According to DFT-PBEsol, Fe5Co3Pd2 (P4/mmm) has a magnetic moment of 1.99 μB per atom. At the SevenNet-0+D3(BJ) (machine-learned potential) level, InAlO3 (R3m) shows a lowest ω_opt(Γ) (< 0 if imaginary) of 42.32 1/cm. At the r²SCAN+rVV10 level, 2H-niobium ditelluride (P6_3/mmc) shows a density of states within about 0.2 eV of the Fermi energy of 0.991 states/eV per atom. According to DFT-PBE, Ba4BiAs (Cmcm) (+1.5% biaxial strain in the (100) plane) has a density of states within about 0.4 eV of the Fermi energy of 0.612 states/eV per atom, an E_strain of 3.112 meV atom⁻¹ and a mean in-plane stress σ∥ (positive = tensile) of 0.828 GPa. At the revTPSS level, Cr3Fe3Sn2 (P-6m2) shows a magnetic moment of 0.92 μB per atom. According to DFT (LDA), Sc4GeAlC2 (P-6m2) (+3% axial strain along [0001] at fixed cross-section) has a computed energy band gap of 0.00 eV. According to DFT-PBE, CoNi4Si10 (R-3m) has a density of states within about 0.4 eV of the Fermi energy of 0.245 states/eV per atom. At the MACE-MPA-0 (machine-learned potential) level, HfZrTi2O8 (I-4) (-2.4% biaxial strain in the (001) plane) shows an atomic volume of 10.8 Å3/atom. At the DFT-PBEsol level, HfZr2TiO8 (Pm) (biaxial ε∥ = -1.5%, (001) plane) shows a directionally averaged hole effective mass (harmonic mean) of 3.040 m_e, an E_strain of 2.952 meV atom⁻¹ and a mean in-plane stress σ∥ (positive = tensile) of -1.536 GPa. According to DFT-r2SCAN, CsMnF5 (Pmc21) has a magnetic moment of 0.43 μB per atom. According to MACE-MPA-0 (machine-learned potential), KTi2CP (P4mm) (biaxial ε∥ = -1.5%, (110) plane) has a lowest ω_opt(Γ) (< 0 if imaginary) of 93.10 1/cm. At the DFT-PBEsol level, MgGeO3 (C2/m) (-1% biaxial strain in the (001) plane) shows a maximum first-shell bond length around magnesium of 2.112 Å and a strain perpendicular to the (001) plane of 0.446 %. At the DFT-PBEsol level, LiBiSeTe (Pmn21) (+2% uniaxial strain along [001]) shows an a of 4.423 Å, a unit cell dimension b of 11.53 Å, a unit cell dimension c of 4.257 Å, a crystallographic density Dx of 6.462 g/cm³, an average nearest-neighbor distance of 2.699 Å and a minimum first-shell coordination distance d_min of Bi of 2.786 Å. At the DFT-PBE level, a freestanding sheet of SnGa2Te4 shows a computed energy band gap of 0.00 eV. According to DFT-PBE, Pb2HfTiO6 (P4mm) ((100) biaxial strain, ε∥ = +1.5%, ε⊥ = 0) has a lowest ω_opt(Γ) (< 0 if imaginary) of 38.58 1/cm, an average ε∞ of 6.116 and a long-wavelength index of refraction (isotropic average) of 2.473. According to DFT-PBE, KLaTi2O6 (Amm2) has an effective mass of electrons of 1.00 m_e. According to DFT-PBEsol, cubic gallium arsenide (shear strain of +4.5% between the [110] and [001] directions) (remark: doubtful: the gap is so narrow that the bands may be inverted) has a directionally averaged hole effective mass (harmonic mean) of 0.083 m_e. Experiment gives unstrained GaAs (F-43m) a hole mass of 0.45 m_e (valence band mass). At the DFT-r2SCAN level, MoPb2 (P6_222) shows an enthalpy of formation of 0.70 eV per atom. At the DFT-PBEsol level, Pb2ZrSnO6 (Amm2) ((100) biaxial strain, ε∥ = -3%, ε⊥ = 0) shows a directionally averaged hole effective mass (harmonic mean) of 0.606 m_e, an E_strain of 29.41 meV atom⁻¹ and a mean in-plane stress σ∥ (positive = tensile) of -11.65 GPa. According to DFT-PBEsol, Fe2Co3Ni3 (Pmmm) has an enthalpy of formation of -0.04 eV per atom. According to rev-vdW-DF2, Li5PS4Cl2 (Amm2) (uniaxially strained by +0.75% along [010]) has a directionally averaged hole effective mass (harmonic mean) of 1.467 m_e, an E_strain of 0.131 meV atom⁻¹ and a σ_uniaxial (tensile > 0) of 0.320 GPa. At the PET-OMat-S (machine-learned potential) level, WNi (P4/mmm) (biaxial ε∥ = -2.4%, (001) plane) (remark: without LO-TO splitting) shows a highest-frequency Γ mode without LO–TO splitting of 226 1/cm. At the DFT-PBEsol level, CdZnSn2O6 (R3) (remark: doubtful: it includes the strain energy of another functional's geometry) shows an enthalpy of formation of -1.58 eV per atom. At the DFT-PBEsol level, Mo2As3 (C2/m) shows an enthalpy of formation of -0.32 eV per atom. According to MEAM (force field), Mn3Co5 (Im-3m) has a lowest ω_opt(Γ) (< 0 if imaginary) of -57.58 1/cm. At the SCAN level, Ba2RuNbO6 (P4/mmm) shows a magnetic moment of 0.00 μB per atom. At the DFT-r2SCAN level, InAgO (P-42m) shows a density of states within about 0.4 eV of the Fermi energy of 0.187 states/eV per atom. According to DFT-PBE, a freestanding sheet of MgSnS2 has an effective mass of electrons of 0.29 m_e. At the PBE+U level, NaVMo2O8 (C2/c) shows a highest spin moment of any atom of 1.840 μB. According to DFT-PBEsol, rock-salt CrN (Fm-3m) (remark: not the ground state) has an atomic volume of 8.3 Å3/atom. Experiment gives it a volume of 8.92 Å³/atom (diffraction). According to DFT-PBEsol, RuNi3Ge2Si2 (Pm) (biaxial ε∥ = -3%, (001) plane) has a maximum first-shell bond length around germanium of 2.643 Å and a strain perpendicular to the (001) plane of 3.057 %. According to DFT (LDA), Al2PAs (P3m1) has an atomic volume of 21.2 Å3/atom.